First-principles data

DFT (r2SCAN) run on C2 Hf1 Si1 (space group P6_3mc), (10-10) in-plane biaxial strain of +1.5% finished: εs = 17
SevenNet-l3i5 (machine-learned potential) run on Cr5 I4 P4 (space group P3m1) finished: modulus of rigidity (Hill average) = 18.63 GPa, Hill-averaged Young's modulus = 48.36 GPa, C11 = 80.60 GPa, C12 = 25.91 GPa, C13 = 24.90 GPa, C33 = 53.52 GPa
rev-vdW-DF2 run on α-germanium(II) sulfide, (100) in-plane biaxial strain of +3.6% finished: calculated energy gap = 1.3 eV; vs expt.: unstrained GeS (Pnma): band gap = 1.65 eV
PET-OMAD-S+D3(BJ) (machine-learned potential) run on Al2 Ga2 N5 Y1 (space group Cm) finished: lowest Γ-point phonon frequency excluding acoustic modes (imaginary reported as negative) = 147.4 cm^-1
DFT (LDA) run on Mn1 S3 Si1, two-dimensional (2D) nanosheet finished: magnetic moment = 0.4 μ_B/atom
DFT (PBEsol) run on NbN (niobium(III) nitride) (space group P6_3mc) (remark: doubtful: it includes the strain energy of another functional's geometry) finished: ΔE relative to P63/mmc = 437.1 meV/atom
optB86b-vdW run on TiS2 (titanium disulphide) (space group P6_3mc) finished: density of states N(E) averaged over approximately EF ± 0.2 eV = 0.134 states/eV per atom
DFT (PBEsol) run on Ga3 N4 Ti1 (space group Pm-3m) finished: mean atomic volume = 10 Å^3/atom
WC run on MoSe2, sheet finished: average in-plane Young's modulus Y2D = 112.5 N/m
DFT (PBEsol) run on beta-trigermanium tetranitride (space group P6_3/m) finished: calculated minimum direct band gap = 2.347 eV
DFT (LDA) run on Ge1 Sb2 Sc2 Te7 (space group P3m1) (remark: doubtful: the gap is so narrow that the bands may be inverted) finished: hole effective mass (harmonic mean over directions) = 0.206 m_e
DFT (PBEsol) run on Mg1 Pb1 S1 Se1 (space group P3m1), at the lattice parameters of MgCdSSe finished: mean NN distance = 2.438 Å, mean distance d_avg of the 4 nearest atoms from the Pb site = 2.696 Å
DFT (PBE) run on Nb1 O4 V1 (space group Pmn2_1), uniaxially strained by +2.25% along [010] finished: density of states N(E) averaged over approximately EF ± 0.4 eV = 0.431 states/eV per atom, spin polarisation of the electronic states near the Fermi level = 68.65 %, maximum site-projected spin moment = 1.661 μB
DFT (PBEsol) run on α-germanium(II) telluride (space group R3m) finished: C33 = 58.50 GPa, C44 = 43.03 GPa
DFT (PBE) run on ordered NiGe0.25Si0.75 (space group Pm), uniaxially strained by +0.8% along [001] finished: density of states N(E) averaged over approximately EF ± 0.2 eV = 0.311 states/eV per atom, energy difference ΔE with respect to the unstrained lattice = 0.362 meV/atom, uniaxial stress σ (positive in tension) = 0.823 GPa
PBE+D3(BJ) run on Br2 Cl3 F3 (space group Cm) (remark: without LO-TO splitting) finished: ω_max(Γ) = 528 cm^-1
PET-MAD-S 1.6 (machine-learned potential) run on 6H-carborundum (space group P6_3mc), P63mc configuration 2 prior to optimization finished: mean atomic volume = 10 Å^3/atom; vs expt.: volume = 10.36 Å³/atom (6-layer polytype, diffraction)
DFT (PBEsol) run on LaIrGe3 (space group I4mm) finished: ρ = 9.319 g/cc, mean NN distance = 2.579 Å, a-axis lattice constant = 4.412 Å, c-axis length = 10.05 Å, mean distance d_avg of the 5 nearest atoms from the Ir site = 2.435 Å; vs expt.: a = 4.434 Å (single crystal, 300 K, single-crystal X-ray diffraction)
DFT (r2SCAN) run on Na1 Sb1 (space group P6_3/mmc) finished: density of states N(E) averaged over approximately EF ± 0.2 eV = 0.694 states/eV per atom, ΔE relative to P21/c = 725.5 meV/atom
DFT (PBE) run on Ca1 Se4 Y2 (space group Fd-3m) finished: average electron effective mass = 0.48 m_e
DFT (PBE) run on Ga4 N1 P3 (space group R3m) finished: E_f = -0.3 eV per atom
DFT (PBEsol) run on YNi2B2C (yttrium nickel borocarbide) (space group I4/mmm), (110) plane strained biaxially by +3%, remaining dimensions unchanged finished: mean NN distance = 1.874 Å, smallest first-neighbour distance of nickel = 2.114 Å, maximum first-shell bond length around nickel = 2.114 Å
DFT (PBE) run on KLaZr2O6 (space group Amm2) finished: calculated minimum direct band gap = 3.592 eV
PBE+D3(BJ) run on SnSe2 (stannic selenide) (space group Ibam), uniaxially strained by +1% along [100] finished: energy difference ΔE with respect to the unstrained lattice = 0.071 meV/atom, uniaxial stress σ (positive in tension) = 0.088 GPa